Calculated properties

HSE predicts that cubic Ag₃PS₄ in P4̄3m (+0.5% (111) biaxial strain) (remark: without LO-TO splitting) has a highest phonon wavenumber at q = 0 (without LO–TO splitting) of 502 cm^-1.
r²SCAN gives orthorhombic ordered Hg₀.₂₅Zn₀.₇₅Te in Amm2 (remark: without LO-TO splitting) a highest phonon wavenumber at q = 0 (without LO–TO splitting) of 175 cm^-1.
r2SCAN+D3(BJ) predicts that SnPtS2Te2 in P2/m (-2.4% uniaxial strain along [100]) has a strain energy per atom of 0.982 meV atom⁻¹ and a uniaxial normal stress (compression negative) of -0.493 GPa.
PET-OMAD-S (machine-learned potential) gives tetragonal MgCdHg₂S₄ in I4̄2m (remark: without LO-TO splitting) a highest phonon wavenumber at q = 0 (without LO–TO splitting) of 334 cm^-1.
HSE predicts that triclinic Ag₂HgBr₂I₂ in P1 has a calculated electronic band gap of 2.36 eV.
PET-OMat-S (machine-learned potential) gives rhombohedral WMoSi₃C₅ in R3m a bulk modulus B of 212 GPa.
GGA-PBEsol gives tetragonal Sr₂MnWO₆ in I4/m (remark: not the ground state) a cell volume per atom of 12.3 Å³ per atom. In experiments on Sr2MnWO6 (P21/c), the volume is 12.92 Å³/atom (diffraction).
MACE-MPA-0 (machine-learned potential) gives Na2MgSiTe4 in I-42m (remark: without LO-TO splitting) a highest phonon wavenumber at q = 0 (without LO–TO splitting) of 318 cm^-1.